First-principles data

Mg3Ni3As4 (P-43m) was studied in DFT-PBE, where its formation energy equals -0.2 eV/atom.

KCO2 (Pbam) (+4.5% shear strain between [010] and [001]) was studied in DFT-r2SCAN, where its calculated band gap equals 3.2 eV.

Within DFT-PBEsol, MnZn (Pm-3m) (remark: doubtful) is found to have a shear modulus (Hill average) of 46.22 GPa, a Young's modulus (Hill average) of 124.4 GPa and a Poisson's ratio (Hill average) of 0.345.

Within mBJ, ScGaAl2O6 (R3, #146) is found to have a calculated smallest direct gap of 6.576 eV.

InGa2Al3P6 (P31m, #157) was studied in PET-MAD-S 1.6 (machine-learned potential), where its formation energy equals -0.6 eV/atom.

Within PET-OMAD-S (machine-learned potential), In2Al4NSb5 (P3m1) (remark: without LO-TO splitting) is found to have a highest zone-center phonon frequency of 720 cm-1.

CdZnO2 (R3m, #160) ((10-10) biaxial strain, ε_∥ = +3%, ε_⊥ = 0) was studied in DFT-PBE (remark: without LO-TO splitting), where its highest zone-center phonon frequency equals 465 cm-1.

rhombohedral perovskite lanthanum aluminate ((0001) biaxial strain, ε_∥ = +3%, ε_⊥ = 0) was studied in DFT (LDA), where its mean electron effective mass equals 1.08 m_e.

GeSnS3Se (P3m1, #156) (-4.5% equibiaxial strain in (0001)) was studied in r2SCAN+rVV10, where its volume equals 21 Å³/atom.

KLaAsCl (R3m) was studied in DFT-PBEsol, where its formation energy equals -1.5 eV/atom.

orthorhombic germanium selenide was studied in rev-vdW-DF2, where its formation energy equals -0.3 eV/atom. Experiment gives GeSe (Pnma) a formation enthalpy of -50.3 kJ/mol, or -0.26066 eV/atom (298.15 K).

Within DFT-PBEsol, RuCo2Ni2Si10 (R3m) is found to have a lattice constant a of 3.781 Å, a lattice constant c of 47.56 Å, a density of 5.222 g/cm³, a mean distance to the nearest neighbour of 2.303 Å, a shortest distance from Co to its first shell of neighbours of 2.258 Å and a longest distance from Co to its first shell of neighbours of 2.333 Å.

Al2Ga2P3As (Pm, #6) (at p = 0.5 GPa) was studied in DFT-PBEsol, where its volume equals 21 Å³/atom.

SnSi2 (P6/mmm, #191) was studied in DFT (LDA), where its density of states within about 0.2 eV of the Fermi level equals 0.548 states/eV per atom, its mean Fermi velocity equals 10.77 10⁵ m/s and its energy relative to the P-3m1 structure equals 285.1 meV/atom.

Zr3Mo4CrN8 (P3m1, #156) (uniaxial strain ε = +0.8% along [0001]) was studied in DFT-PBEsol (remark: doubtful), where its calculated band gap equals 0.0 eV.

V2SeTe (P-6m2, #187) was studied in DFT-PBEsol (remark: not the ground state), where its volume equals 19 Å³/atom.

Within DFT-PBE, In2ScAlN4 (Cm, #8) is found to have a calculated band gap of 1.2 eV.

Within DFT-PBEsol, AlCo2Ni (P21/m, #11) is found to have a density of 7.628 g/cm³, a mean distance to the nearest neighbour of 2.409 Å, a lattice constant a of 4.997 Å, a lattice constant b of 2.591 Å, a lattice constant c of 6.847 Å and a β of the conventional cell of 91.83 °.

HfZrGe2 (Pmmn, #59) was studied in DFT-PBE, where its density of states within about 0.4 eV of the Fermi level equals 0.435 states/eV per atom.

Within SevenNet-0 (machine-learned potential), PtPdNi2Ge4 (Pm, #6) is found to have a lowest optical phonon at the zone centre (negative if imaginary) of 58.41 cm⁻¹.

Within DFT-PBEsol, Ta2O5 (Cm) is found to have a mean electron effective mass of 2.38 m_e.

Within DFT-PBE, B2 CoTi (Pm-3m, #221) is found to have a density of 6.654 g/cm³, a mean distance to the nearest neighbour of 2.587 Å, a lattice constant a of 2.987 Å and a mean distance from the Ti site to its 8 nearest neighbours of 2.587 Å. In the lab, it shows a = 2.986 Å (CsCl type).

Ru3Ir (Pmm2, #25) was studied in DFT-PBE, where its lattice constant a equals 2.728 Å, its lattice constant b equals 4.317 Å, its lattice constant c equals 4.732 Å, its density equals 14.76 g/cm³, its mean distance to the nearest neighbour equals 2.670 Å and its shortest distance from Ir to its first shell of neighbours equals 2.675 Å.

Within DFT-PBE, FeCoPdNi (Pmmm, #47) (uniaxial strain ε = -3% along [100]) is found to have a density of states within about 0.2 eV of the Fermi level of 0.642 states/eV per atom, a spin polarisation near the Fermi level of -55.39 % and a largest spin moment on one atom of 2.875 μB.

Within MACE-MPA-0 (machine-learned potential), LaRu3Si2 (P6/mmm, #191) (uniaxial strain ε = -3% along [0001]) is found to have a lowest optical phonon at the zone centre (negative if imaginary) of 64.77 cm⁻¹.

Within AM05, ditungsten boride (Pbcn, #60) is found to have a volume of 13 Å³/atom. In the lab, W2B (I4/mcm) shows a volume of 12.26 Å³/atom (diffraction).

Within revTPSS, an atomically thin sheet of TiSn2S6 (remark: doubtful: it includes the strain energy of another functional's geometry) is found to have a formation energy of -0.7 eV/atom.

Ba3MnIrO6 (R-3c, #167) was studied in PBE+U, where its net magnetic moment equals 0.4 μB/atom.

C15 TaV2 (uniaxial strain ε = +1% along [001]) was studied in DFT-r2SCAN, where its density of states within about 0.2 eV of the Fermi level equals 1.556 states/eV per atom, its energy relative to the unstrained cell equals 0.509 meV/atom and its uniaxial stress, positive in tension equals 1.251 GPa.

Within CHGNet 0.3.0 (machine-learned potential), high-temperature hexagonal cesium copper trichloride (P63/mmc, #194) is found to have a volume of 28 Å³/atom. Experiment gives CsCuCl3 (P6122) a volume of 26.94 Å³/atom (diffraction).

Within DFT (LDA), CaF2-type nickel disilicide (uniaxial strain ε = -0.8% along [001]) is found to have a density of 4.955 g/cm³, a mean distance to the nearest neighbour of 2.321 Å, a shortest distance from Ni to its first shell of neighbours of 2.321 Å, a longest distance from Ni to its first shell of neighbours of 2.321 Å and a mean transverse strain of 0.334 %. In experiments on unstrained NiSi2 (Fm-3m), the density is 4.83 g/cm³.

phosphorus trichloride (R-3, #148) (at p = 1 GPa) was studied in rev-vdW-DF2, where its mean electron effective mass equals 1.71 m_e.